β-Ge3N4 [P63/m], (0001) surface, 7.7 Å film; revPBE; ionization potential: 5.8 eV
(001)-oriented GeSiO4 surface [P-421m, #113], film thickness 11.2 Å; PBE+D3; ionization potential: 6.3 eV
1T-PtS2, atomically thin sheet, 2L; LDA; ionization potential: 5.8 eV
(101)-oriented defect stannite ZnIn2Se4 surface [I-42m, #121], film thickness 15.3 Å; r2SCAN; ionization potential: 6.1 eV
(100)-oriented In2Ga3As5 surface [C2, #5], film thickness 13.8 Å; PBEsol; ionization potential: 4.7 eV
3R-MoS2 [R3m, #160], atomically thin sheet, 2L; HSE06@PBE (remark: doubtful: the step to a band edge, which was taken from another method's bands, may not hold here); ionization potential: 5.5 eV [observed: MoS2 (2H monolayer, P63/mmc): ionisation energy = 6.02 eV (monolayer, UPS)]
(100)-oriented tetragonal ZrO2 surface, film thickness 3.6 Å; vdW-DF-cx; ionization potential: 6.4 eV
(001)-oriented MgO surface, film thickness 10.5 Å; HSE06@PBE; ionization potential: 6.5 eV [observed: MgO (Fm-3m): ionisation energy = 6.7 eV (MIES)]
(001)-oriented scheelite-type HfGeO4 surface, film thickness 10.5 Å; PBE; ionization potential: 7.6 eV
(010)-oriented InAlN2 surface [Pna21, #33], film thickness 10.0 Å; PBEsol; ionization potential: 5.6 eV
(10-10)-oriented wurtzite BP surface, film thickness 11.0 Å; PBE; ionization potential: 5.1 eV
Cd2ZnS2Se [P3m1], (11-20) surface, 8.3 Å film; r2SCAN; ionization potential: 6.2 eV